DFT results

| crystal | space group | theory | volume [Å³ per atom] | experiment |
|---|---|---|---|---|
| TiSnTe | P4/nmm | r2SCAN | 22 | - |
| tetragonal Sr16MnCr7W8O48 | I4/m | r²SCAN+U | 12 | - |
| hexagonal DyMnGa | P-62m | r2SCAN | 20 | - |
| Ca7SnGe12O32 | Cm | HSE06 | 12 | - |
| SrSO4 | I41/a | HSE06 | 13 | SrSO4 (Pnma): volume = 12.78 Å³/atom (diffraction) |
| monoclinic Y4Ta12O35S | Cm | r²SCANh | 13 | - |
| orthorhombic Gd2FeSbO7 | Imma | r²SCAN+U | 12 | - |
| orthorhombic MoGa2 | Cmcm | HSE06 | 15 | - |
| trigonal Ag2InAlO4 | P-3m1 | r2SCAN | 13 | - |
| wurtzite MgTe | - | r2SCAN | 34 | volume = 32.42 Å³/atom (diffraction) |
| monoclinic TlBa7V16O40(SeO3)8 | Pm | r2SCAN | 14 | - |
| tetragonal CaSiN2 | I-42d | r2SCAN | 12 | CaSiN2 (Pbca): volume = 12.11 Å³/atom (150 K, diffraction) |